DFT results

chalcopyrite AgAlTe2, +3% [100] uniaxial strain
functional: HSE
computed band gap: 2.06 eV
experiment: unstrained AgAlTe2 (I-42d): band gap 2.35 eV

Ba2ScTaO6 (barium scandium tantalum oxide) [No. 123]
functional: GGA-PBE
lattice constant a: 4.139 Å
lattice constant c: 8.423 Å
density: 6.865 g/cm³
mean distance to the nearest neighbour: 2.190 Å
shortest distance from O to its first shell of neighbours: 1.964 Å
longest distance from O to its first shell of neighbours: 2.070 Å

Ga5AlSb6 (gallium aluminum antimonide) [No. 156], under 3 GPa
functional: MACE-MPA-0 (machine-learned potential)
volume: 28.3 Å³ per atom

Sn3Si3C2Ge4 [Pmm2], +2% biaxial strain in the (100) plane
functional: r²SCAN
density of states within about 0.4 eV of the Fermi level: 0.144 states/eV per atom
energy relative to the unstrained cell: 8.169 meV/atom
mean in-plane stress, positive in tension: 3.087 GPa